Re4CoNiSn6 (space group Immm) by GGA-PBEsol -> average volume per atom 19.0 A^3/atom
Cd2AlBiO6 (space group R3) by GGA-PBEsol -> CBM effective mass 0.15 m_e
HfTaSi (space group Fmmm) by DFT-LDA -> calculated VBM–CBM gap 0.00 eV
3R-copper indium oxide by PBE0 -> calculated minimum direct band gap 3.399 eV
magnesium aluminium oxide spinel (space group Fd-3m), -1% uniaxial strain parallel to [110] by GGA-PBEsol (remark: without LO-TO splitting) -> ω_max(Γ) 746 cm^-1 [experimental value: unstrained MgAl2O4 (cubic spinel, Fd-3m): highest zone-centre phonon 768 cm⁻¹ (single crystal, confocal Raman)]
LaNi2Mg (space group R-3m) by GGA-PBEsol -> average volume per atom 18.9 A^3/atom
CdMgS2 (space group Pmn2_1), +1.2% uniaxial strain parallel to [001] by r2SCAN+D3(BJ)-ATM -> strain energy 0.310 meV per atom, σ (uniaxial, tension positive) 0.358 GPa
NbV4Ge (space group Cmmm) by BLYP (remark: doubtful: it includes the strain energy of another functional's geometry) -> V5Ge–Nb5Ge mixing energy (Cmmm endmembers as reference) 39.00 meV per atom
InAl2N3 (space group P3m1), +1.5% (10-10) biaxial strain by HSE -> calculated minimum direct band gap 1.960 eV
In5N3P2 (space group R3m) by r²SCAN -> formation enthalpy -0.03 eV atom⁻¹
CuC2As3 (space group Cmcm) by DFT-LDA -> mean density of states in a window of roughly ±0.4 eV centred on EF 0.326 states/eV per atom
ZnGa2Se2 (space group R-3m) by HSE (remark: doubtful: it relaxed to a cell whose proportions differ from the given one's by over 8%) -> CBM effective mass 0.17 m_e
Mn4S3Te (space group Cm) by HSE (remark: not the ground state) -> calculated VBM–CBM gap 1.46 eV
Mg2Sn2P3As (space group C2), +0.75% (001) biaxial strain by DFT-LDA -> strain energy 0.805 meV per atom, average in-plane stress (tensile positive) 0.677 GPa
NbNi (space group P4/mmm), using the VNi cell parameters by r2SCAN+SOC -> net magnetization 0.01 Bohr magnetons per atom
BaCrF6 (space group R-3) by GGA-PBEsol -> ρ_calc 3.288 g/cm^3, average nearest-neighbor distance 1.917 Å, lattice parameter along the a axis 5.935 Å, c-axis length 15.06 Å, Ba-site bond length averaged over the 6 nearest neighbours 2.573 Å
Zr2Co2BiSb (space group P-4m2), superlattice period 1 + 1 by GGA-PBEsol -> θD from the mean sound velocity 359.7 K
Pb4Ge3Sn (space group R3m) by HSE -> average volume per atom 33.4 A^3/atom
SrCu2O2 (space group I4_1/amd) by GGA-PBEsol -> shear modulus (VRH average) 28.90 GPa, Young's modulus (Voigt–Reuss–Hill average) 77.74 GPa, elastic stiffness coefficient c11 111.5 GPa, elastic stiffness coefficient c12 39.17 GPa, elastic stiffness coefficient c13 76.15 GPa, elastic stiffness coefficient c33 219.7 GPa
Er2ScInO (space group P4/mmm) by WC -> calculated VBM–CBM gap 0.00 eV
Cs2HgGeSe4 (space group I-4) by HLE17 -> calculated VBM–CBM gap 1.49 eV
CsAcTeSe (space group R3m), -0.5% uniaxial strain parallel to [11-20] by rMGGAC -> calculated VBM–CBM gap 2.71 eV
Zn3CdO8 (space group R-3) by MACE-MPA-0 (machine-learned potential) -> formation enthalpy -0.83 eV atom⁻¹
TiHfSi2 (space group Pmc21), on the lattice of TiNbSi2 by vdW-DF3-opt1 -> mean density of states in a window of roughly ±0.2 eV centred on EF 0.251 states/eV per atom
Ti2GaC (space group R3m) by LAK -> mean density of states in a window of roughly ±0.2 eV centred on EF 0.280 states/eV per atom, average electron speed at the Fermi level 5.000 10⁵ m/s
Sc3Al2N5 (space group R-3m) by r²SCAN -> average volume per atom 10.1 A^3/atom
CuAu-ordered GaAlN2 (space group P-4m2), +2.25% shear strain between [100] and [001] by HSE -> calculated VBM–CBM gap 4.14 eV
Cu2HgGeTe2SSe (space group Cm), +1.2% uniaxial strain parallel to [001] by r²SCAN -> longest Ge–neighbour distance in the first coordination sphere 2.607 Å, mean transverse strain ε_trans -0.368 %
NaLiS (space group F-43m) by GGA-PBEsol -> Poisson's ratio (Hill) 0.328, aggregate compressional wave velocity VP 5.436 km/s, polycrystalline shear wave velocity 2.751 km/s, θD from the mean sound velocity 341.6 K
tricalcium dibismuthide (Ca3Bi2) (space group P-3m1) by PBEsol+D3(BJ) -> formation enthalpy -0.90 eV atom⁻¹ [experimental value: formation enthalpy -448 kJ/mol (La2O3 type (D5_2), 298 K)]
IrCuAl2 (space group P-6m2) by GGA-PBEsol -> directionally averaged resistivity–mean free path product 8.033 10⁻¹⁶ Ω m², product of resistivity and electron mean free path in the ab plane 9.072 10⁻¹⁶ Ω m², ρλ along the c-axis 6.537 10⁻¹⁶ Ω m², Poisson's ratio (Hill) 0.301, aggregate compressional wave velocity VP 5.300 km/s, polycrystalline shear wave velocity 2.828 km/s
MgZr4InC2 (space group P-6m2) by OFR2 -> average volume per atom 18.4 A^3/atom